First-principles data

Crystal; Space group; System; Method; Remark; Result; lab value
AlGaSSe2; Imm2, #44; -; r2SCAN; -; ΔE relative to the Pmm2 configuration 0.397 meV/atom; -
Li2HgGeTe2S2; C2, #5; -; HSE06; -; calculated direct gap E_g,dir 1.958 eV; -
CuInSi2O6; R3, #146; -; LDA; doubtful; orientationally averaged effective hole mass (harmonic average) 4.194 m0; -
C10H12N2S4; P-1; -; rVV10; doubtful; orientationally averaged effective hole mass (harmonic average) 1.649 m0; -
BaCa5O6; C2/m, #12; -; HSE06; -; calculated E_gap 4.82 eV; -
Sc2S2Se; R-3m, #166; -; HSE06+D3(BJ); -; calculated direct gap E_g,dir 3.273 eV; -
MgAl2O4 spinel; -; -; HSE06; -; calculated E_gap 7.20 eV; -
Li2MgCoN2; R3m, #160; -; PET-OMat-S (machine-learned potential); not the ground state; volume per atom 9.7 Å³/atom; -
Pb2CdSn2S5; R3m, #160; -; SevenNet-0 (machine-learned potential); -; ΔE_f -0.48 eV/atom; -
alpha-Li6UO6; -; -; r2SCAN; -; calculated E_gap 2.39 eV; -
LaPdCuLi; R3m, #160; -; WC; -; "N(E) within ~0.2 eV of E_F 0.506 states/eV per atom; mean Fermi speed 4.245 10⁵ m/s"; -
BeCu2HfTe4; I-4; -; PBEsol; -; orientationally averaged effective hole mass (harmonic average) 0.501 m0; -
Au2Al2SeTe3; C2, #5; -; r2SCAN; -; orientationally averaged effective hole mass (harmonic average) 0.193 m0; -
WMoS3Se; -; two-dimensional crystal, +1% uniaxial strain in its plane, at right angles to a shortest lattice vector; HSE06; -; "calculated direct gap E_g,dir 2.100 eV; orientationally averaged effective hole mass (harmonic average) 0.431 m0; elastic strain energy 1.291 meV/atom; uniaxial stress (tension positive) 1.389 N/m"; -
Cd3HfRh8; P3m1, #156; -; PET-MAD-S 1.6 (machine-learned potential); -; ΔE_f -0.23 eV/atom; -
Sc3Cd2In; P4/mmm; +1.2% biaxial strain in the (100) plane; BEEF-vdW; -; volume per atom 22.8 Å³/atom; -
PtNi; R-3m, #166; no spin; BEEF-vdW; doubtful: it includes the strain energy of another functional's geometry; E − E(FM start) 80.59 meV per Ni atom; -
NaCuSe; Cmme; +1% biaxial strain in the (001) plane; PBEsol; -; "strong-absorption onset (α = 10 μm⁻¹) 2.806 eV; reflectance at 589 nm 21.83 %; index of refraction at 589 nm 2.754; optical extinction coefficient at a wavelength of 589 nm 0.013; index of refraction at 193 nm 1.432; optical extinction coefficient at a wavelength of 193 nm 1.424"; -
Cd4SnTe5; R-3m; -; LDA; -; N(E) within ~0.2 eV of E_F 0.224 states/eV per atom; -
FePt2Ni; Pmmm; -; PBEsol+SOC; -; "N(E) within ~0.2 eV of E_F 1.163 states/eV per atom; largest local magnetic moment (spin contribution) 2.900 μB; maximum absolute site-resolved orbital moment m_orb 0.069 μB"; -
BAlAs2; P3m1, #156; -; r2SCAN; -; volume per atom 18.2 Å³/atom; -
fcc Rh; -; -1% biaxial strain in the (110) plane; OFR2; -; volume per atom 13.4 Å³/atom; unstrained Rh (Fm-3m): volume 13.75 Å³/atom (diffraction)
Cs2NaCoC6N6; Fm-3m, #225; -; LDA; -; CBM effective mass 5.77 m0; -
La6PAs5; C2/m, #12; +1.5% shear strain between [001] and [010]; r2SCAN; -; "mean nearest-neighbour distance 3.065 Å; shortest La–X distance (X in the first shell) 3.046 Å; longest La–neighbour distance in the first coordination sphere 3.124 Å"; -